First-principles data

Mo4As3P (C2), -1% equibiaxial strain in (100)
functional: PET-OMat-S (machine-learned potential)
E_strain: 3.985 meV per atom
average in-plane stress (σ_xx + σ_yy)/2 (tensile > 0): -4.061 GPa

WCr3N4 (P-6m2), -2.4% biaxial strain in the (11-20) plane
functional: PBE
remark: doubtful
density of states within about 0.2 eV of the Fermi energy: 0.648 states/eV per atom
E_strain: 25.68 meV per atom
average in-plane stress (σ_xx + σ_yy)/2 (tensile > 0): -19.84 GPa

InAlO3 (R-3)
functional: PBEsol
ε_s: 12

Sn3GeSi2N8 (Pm), +1.5% equibiaxial strain in (100)
functional: HSE06@PBE
computed band gap: 2.3 eV

HfVAlC (P3m1), P3m1 configuration, 50% heteroatomic pairs
functional: vdW-DF-cx
remark: doubtful: it includes the strain energy of another functional's geometry
relative energy taking the P-3m1 atomic ordering with 0% unlike-species pairs as zero: -2.951 meV per atom

SrInGe (Pnma)
functional: PBEsol
density of states within about 0.4 eV of the Fermi energy: 0.343 states/eV per atom

wurtzite AlN (P63mc), on the lattice of WN
functional: PET-MAD-S 1.6 (machine-learned potential)
remark: without LO-TO splitting
ω_max(Γ): 877 cm⁻¹
measured: AlN (F-43m): highest zone-centre phonon 646 cm⁻¹ (film, infrared spectroscopic ellipsometry)

PtPdGeSi (P2_1/m)
functional: TPSS
density of states within about 0.2 eV of the Fermi energy: 0.269 states/eV per atom

YNbO4 (P2/c), initial space group P2/c
functional: PBE
lattice constant a: 5.133 Å
b: 5.487 Å
cell length c: 5.339 Å
D_calc: 5.458 g/cm³
average nearest-neighbour interatomic distance: 1.978 Å
lattice parameter β (conventional cell): 95.89 degrees
measured: YNbO4 (C2/c): density 5.52 g/cm³

Au4In3Sn (Pmm2), under uniaxial strain of -1.2% in the [001] direction
functional: PBE
longest center-to-vertex distance in the Au coordination polyhedron: 3.157 Å
⟨ε_⊥⟩: 0.512 %

NbVS3Te (P3m1)
functional: PBE+D3(BJ)
lattice constant a: 3.321 Å
cell length c: 12.12 Å
D_calc: 5.274 g/cm³
average nearest-neighbour interatomic distance: 2.458 Å

Si11GeN16 (P1)
functional: HSE06@PBE
computed minimum direct energy gap: 6.004 eV

TiMo (C2/m)
functional: LDA
shortest Ti–neighbor distance in the first coordination shell: 2.621 Å
longest center-to-vertex distance in the Ti coordination polyhedron: 3.310 Å

Pd2Ge (P6_3/mmc)
functional: LDA
density of states within about 0.2 eV of the Fermi energy: 0.566 states/eV per atom

Ge3SiC2 (P3m1)
functional: PBEsol
remark: without LO-TO splitting
ω_max(Γ): 786 cm⁻¹

Zr2AgIn (P4mm)
functional: PET-OMat-S (machine-learned potential)
lowest optical phonon frequency at Γ (imaginary shown as negative): 101.6 cm⁻¹

fluorite-type PtIn2
functional: r2SCAN
remark: without LO-TO splitting
ω_max(Γ): 137 cm⁻¹

Y2InGaO6 (P-6m2)
functional: MACE-MPA-0 (machine-learned potential)
Hill-averaged shear modulus G_H: 63.02 GPa
E_Hill: 166.6 GPa
elastic constant C11: 221.7 GPa
elastic constant C12: 112.3 GPa
elastic constant C13: 127.2 GPa
elastic constant C33: 223.7 GPa

Ba4BiSb (I4mm), under biaxial strain of -2.4% in the (001) plane, other dimensions fixed
functional: PET-MAD-S 1.6 (machine-learned potential)
E_strain: 8.934 meV per atom
average in-plane stress (σ_xx + σ_yy)/2 (tensile > 0): -1.438 GPa

rock-salt ScN (Fm-3m)
functional: PBE
v_L (polycrystal): 9.812 km/s
polycrystalline transverse sound velocity: 6.079 km/s
Debye temperature from elastic constants: 885.5 K
measured: Debye temperature 721 K

ZrTiO4 (Pc)
functional: HSE06
computed band gap: 4.5 eV
measured: ZrTiO4 (alloy, Pbcn): band gap 3.65 eV (diffuse reflectance at room temperature)

WMoSb2Cl2 (P-6m2)
functional: SCAN
density of states within about 0.2 eV of the Fermi energy: 0.582 states/eV per atom

SnGe (F-43m)
functional: GFN1-xTB (tight binding)
polycrystalline transverse sound velocity: 1.996 km/s
Debye temperature from elastic constants: 219.1 K

In3GaTe2Se2, atomically thin sheet, +1% in-plane uniaxial strain perpendicular to the shortest lattice vector
functional: HSE06
remark: doubtful
CBM depth below vacuum: 4.0 eV

Al5As3Sb2 (Imm2), fixed Ga5As3Sb2 cell
functional: PBE
electron effective mass m*: 0.35 m_e

Ag3Cd (P6_3/mmc), under uniaxial strain of +2% in the [11-20] direction
functional: PET-OMat-S (machine-learned potential)
E_strain: 1.098 meV per atom
applied uniaxial stress (σ > 0 for tension): 0.865 GPa

cubic ZrO2 (Fm-3m), at 2 GPa
functional: PBEsol
lowest optical phonon frequency at Γ (imaginary shown as negative): 256.3 cm⁻¹

HfTi3O8 (Cmmm)
functional: PBEsol
lattice constant a: 6.553 Å
b: 6.598 Å
cell length c: 6.031 Å
D_calc: 5.732 g/cm³
average nearest-neighbour interatomic distance: 1.959 Å

Ba2TiSnO6 (Pmm2)
functional: PBEsol
lattice constant a: 4.054 Å
b: 8.068 Å
cell length c: 4.103 Å
D_calc: 6.648 g/cm³
average nearest-neighbour interatomic distance: 2.134 Å
shortest Sn–neighbor distance in the first coordination shell: 2.027 Å

CdHgSTe (P3m1), -1% equibiaxial strain in (0001)
functional: PW91
cell volume per atom: 31 Å³ per atom

In3GaPAs3 (R3m)
functional: PW91
cell volume per atom: 28 Å³ per atom

Zr5HfN6 (Pmmm)
functional: PBEsol
cell volume per atom: 12 Å³ per atom